First-principles data

At the r²SCAN level, tetragonal SiWO₅ in I4mm, no. 107 shows a computed E_g^dir of 2.110 eV.
At the GGA-PBE level, tetragonal Zn₄GeSiO₈ in I4̄, no. 82 shows a computed energy gap of 2.40 eV.
According to rev-vdW-DF2, monoclinic RbKLa₂Se₄ (rubidium potassium lanthanum selenide) in C2/m, no. 12 (cell parameters taken from RbKLa₂Te₄) has a computed energy gap of 2.38 eV.
According to GGA-PBE, TaNb3As2P2 in Cm (remark: doubtful) has a G_Hill of 94.37 GPa, a modulus of elasticity (Hill average) of 240.4 GPa, an isotropic Poisson ratio (VRH) of 0.274, a longitudinal sound speed in the polycrystalline material of 6.047 km s⁻¹, a polycrystalline shear wave velocity of 3.376 km s⁻¹ and an elastic-constant Debye temperature T_D of 436.6 K.
At the GGA-PBEsol level, InNbO2S2 in P21 (+1.6% biaxial strain in the (001) plane) shows an atomic volume of 16.1 Å³/atom.
According to revPBE, orthorhombic YCuOS in Pmm2, no. 25 (+2.4% biaxial strain parallel to (001)) (remark: doubtful: the gap is so narrow that the bands may be crossed or inverted) has a computed E_g^dir of 0.465 eV.
At the GGA-PBEsol level, trigonal W₂GeSiO₈ in P3m1, no. 156 (cell parameters taken from Hf₂GeSiO₈) shows an average nearest-neighbor distance ⟨d_NN⟩ of 1.768 Å and a mean distance between the tungsten site and the 4 closest atoms of 1.872 Å.
According to WC, tetragonal TlInSSe in P4/mmm, no. 123 (at 2 GPa) has a DOS within ~0.2 eV of E_F of 0.473 states/eV per atom and a mean carrier speed at the Fermi energy of 7.596 10⁵ m/s.
According to GGA-PBEsol, rhombohedral SnZnO₂ (tin zinc oxide) in R3m, no. 160 has a heat of formation of -1.20 eV/atom.
According to rVV10, rhombohedral InGaSe₂ (indium gallium selenide) in R3m, no. 160 (at 4 GPa) (remark: without LO-TO splitting) has a highest-frequency Γ mode without LO–TO splitting of 268 1/cm.
At the GGA-PBE level, YFeO3 in R-3c shows a DOS within ~0.2 eV of E_F of 0.629 states/eV per atom, a spin polarisation in the vicinity of the Fermi level of -65.42 % and a highest spin magnetic moment among all atomic sites of 2.622 Bohr magnetons.
According to PET-OMAD-S (machine-learned potential), hexagonal Ta₂NbN₃ (tantalum niobium nitride) in P6̄, no. 174 (+0.5% biaxial strain parallel to (101̄0)) has an atomic volume of 11.3 Å³/atom.
At the PET-OMAD-S (machine-learned potential) level, InSc2AlN4 in P2/m shows a G_Hill of 120.9 GPa, a modulus of elasticity (Hill average) of 303.5 GPa, an isotropic Poisson ratio (VRH) of 0.255, a longitudinal sound speed in the polycrystalline material of 8.172 km s⁻¹, a polycrystalline shear wave velocity of 4.685 km s⁻¹ and an elastic-constant Debye temperature T_D of 700.1 K.
According to GGA-PBEsol, ErNi2Si2 in I4/mmm has a lattice parameter a of 3.900 Å, a unit-cell edge length c of 9.525 Å, a D_calc of 7.814 g/cm3, an average nearest-neighbor distance ⟨d_NN⟩ of 2.423 Å, a minimum first-shell coordination distance d_min of Ni of 2.276 Å and a longest Ni bond length in the first coordination shell of 2.276 Å. Experiment gives ErNi2Si2 (I4/mmm) a = 3.943, c = 9.543 Å (295 K, diffraction).
According to LAK, diamond cubic Sn has a DOS within ~0.2 eV of E_F of 0.035 states/eV per atom, a G_Hill of 23.55 GPa, a modulus of elasticity (Hill average) of 57.87 GPa, a stiffness matrix element C11 of 58.07 GPa, a stiffness matrix element C12 of 24.31 GPa and a stiffness matrix element C44 of 29.43 GPa. When it is measured, the C11 is 69 GPa (semiconducting form), the C12 is 29 GPa (diamond) and the C44 is 36.2 GPa (inelastic neutron scattering). When Sn (I41/amd) is measured, the shear modulus is 20 GPa and the Young's modulus is 55 GPa (298 K).
According to r2SCAN+rVV10, 1T-TiSe₂ has a DOS within ~0.2 eV of E_F of 0.195 states/eV per atom and a mean carrier speed at the Fermi energy of 3.396 10⁵ m/s.